{"compound": "manganese aluminium boride MAB phase", "system": "+2% uniaxial strain along [100], other dimensions held", "method": "DFT (r2SCAN)", "density of electronic states g(E) within roughly 0.2 eV on either side of the Fermi level [states/eV per atom]": 0.325, "spin polarisation in the vicinity of the Fermi level [%]": 58.65, "largest local magnetic moment (spin contribution) [Bohr magnetons]": 0.544, "ΔE vs. the undeformed cell [meV atom⁻¹]": 5.161, "applied uniaxial stress (σ > 0 for tension) [GPa]": 9.173, "measured": "unstrained Mn2AlB2 (Cmmm): ordered moment = 0.71 μB (for Mn, at 1.6 K, by neutron diffraction)"}
{"compound": "wurtzite cadmium monosulfide", "space_group": "P63mc, #186", "system": "+1% uniaxial strain along [0001]", "method": "r²SCAN+D3(BJ)", "ΔE vs. the undeformed cell [meV atom⁻¹]": 0.473, "applied uniaxial stress (σ > 0 for tension) [GPa]": 0.647}